Computed values

Crystal; Space group; System; Method; Remark; Result; experiment
Sb2SeTe2; -; sheet, +1.5% biaxial strain in its plane; DFT (PBEsol); -; calculated band gap 0.66 eV; -
Fe₈Ge₃Mn₄Si; R-3m; -; DFT (PBE); -; largest spin moment on one atom 2.610 μB; -
LiRhGa2; Fm-3m; -; DFT (PBE); -; "density of states within about 0.2 eV of the Fermi level 0.375 states/eV per atom; mean Fermi velocity 8.431 10⁵ m/s"; -
B₄Fe₃Pt; Pm; -; DFT (PBEsol); -; magnetic moment 0.26 μB per atom; -
CdHgSe₂; P3m1; -; DFT (PBEsol); -; "lattice constant a 4.322 Å; lattice constant c 7.048 Å; density 6.859 g/cm³; mean distance to the nearest neighbour 2.642 Å"; -
Mn2CoGaN; P4/mmm; -; DFT (PBE); -; magnetic moment 0.55 μB per atom; -
F₂H₂LiLu; R3m; -; SevenNet-l3i5+D3(BJ) (machine-learned potential); -; volume 12.9 Å³ per atom; -
AuInSe₂; P3m1; -; PW91; -; density of states within about 0.2 eV of the Fermi level 0.194 states/eV per atom; -
CaMgNH; I-4m2; -; PBE+rVV10L; -; hole mass (harmonic mean over directions) 1.034 m_e; -
AgCuSe₃Sn; Cm; under uniaxial strain of -1.5% in the [100] direction; DFT (PBEsol); -; calculated band gap 0.00 eV; -
L10 AlTi; -; under uniaxial strain of +1% in the [100] direction; DFT (PBEsol); -; "density of states within about 0.2 eV of the Fermi level 0.900 states/eV per atom; mean Fermi velocity 3.725 10⁵ m/s; energy relative to the unstrained cell 0.737 meV/atom; uniaxial stress, positive in tension 1.609 GPa"; -
C₄MoTa₂V; C2/m; -; DFT (PBE); -; calculated band gap 0.00 eV; -
BNaPt₃; P6/mmm; -; PW91; -; density of states within about 0.2 eV of the Fermi level 0.307 states/eV per atom; -
CMoNTi; P3m1; under uniaxial strain of -0.5% in the [0001] direction; DFT (PBE); -; "density of states within about 0.2 eV of the Fermi level 0.884 states/eV per atom; mean Fermi velocity 2.595 10⁵ m/s; energy relative to the unstrained cell 0.270 meV/atom; uniaxial stress, positive in tension -1.950 GPa"; -
FeMnNi₃Pd₃; P4mm; -; r2SCAN+rVV10; doubtful: it includes the strain energy of another functional's geometry; formation energy -0.20 eV per atom; -
WMoS2Se2; P3m1; +1% biaxial strain in the (0001) plane; r2SCAN+rVV10; without LO-TO splitting; highest zone-center phonon 439 cm⁻¹; -
Pb2TiSnO6; Pmm2; -; DFT (PBEsol); -; electron effective mass 0.58 electron masses; -
TiVCo2Si2; Pmn21; +1.5% biaxial strain in the (001) plane; PET-MAD-S 1.6 (machine-learned potential); -; volume 12.4 Å³ per atom; -
GeO₈SiSn₂; Cmmm; -; DFT (PBEsol); -; calculated band gap 1.43 eV; -
Ca₂P; R-3m; (0001)-plane biaxial strain: -1.5%; DFT-LDA; -; volume 31.8 Å³ per atom; -
ClITl₂; Amm2; -; DFT-LDA; -; hole mass (harmonic mean over directions) 0.311 m_e; -
PtS₂Se₈Sn₄; P3m1; -; r2SCAN meta-GGA; doubtful: it includes the strain energy of another functional's geometry; formation energy -0.42 eV per atom; -
8H-ZnS; P63mc; +4.5% uniaxial strain along [0001], other dimensions held; r2SCAN meta-GGA; -; static dielectric constant 9.2; unstrained ZnS (zincblende, F-43m): static permittivity = 8.1
OSb₂Se₂; P4/nmm; under uniaxial strain of -1% in the [100] direction; PBE+D3(BJ); -; "lattice constant c 14.07 Å; density 6.359 g/cm³; mean distance to the nearest neighbour 2.510 Å; shortest distance from O to its first shell of neighbours 2.304 Å; longest distance from O to its first shell of neighbours 2.324 Å; mean transverse strain 0.371 %"; -
rock-salt TiN; Fm-3m; +1.5% biaxial strain in the (110) plane, other dimensions held; RPBE; -; "density of states within about 0.2 eV of the Fermi level 0.445 states/eV per atom; mean Fermi velocity 6.754 10⁵ m/s"; -
AsLa; F-43m; -; HSE06+D3(BJ)+SOC; -; calculated band gap 2.00 eV; -
AlAs; P6₃mc; at the lattice parameters of AlP; HSE06@PBE; -; calculated smallest direct gap 2.899 eV; unstrained AlAs (zincblende, F-43m): smallest direct gap = 3.03 eV (300 K, excitonic gap, photoluminescence)
WMo5; C2/m; +2% biaxial strain in the (100) plane; DFT (PBEsol); -; "density of states within about 0.2 eV of the Fermi level 0.584 states/eV per atom; energy relative to the unstrained cell 16.72 meV/atom; mean in-plane stress, positive in tension 8.657 GPa"; -
zinc-blende GaN; F-43m; -; DFT (PBEsol); -; hole mass (harmonic mean over directions) 0.341 m_e; GaN (wurtzite, P63mc): hole mass = 0.8 m_e
rhombohedral YOF; R-3m; -1.2% biaxial strain in the (0001) plane; PET-MAD-S 1.6 (machine-learned potential); -; volume 13.0 Å³ per atom; unstrained YOF (R-3m): volume = 13.10 Å³/atom (diffraction)
cubic BiK₃; -; -; SevenNet-l3i5 (machine-learned potential); -; volume 41.6 Å³ per atom; BiK3 (P63/mmc): volume = 45.17 Å³/atom (diffraction)
BC₂P; P222₁; -; DFT (PBE); -; volume 8.3 Å³ per atom; -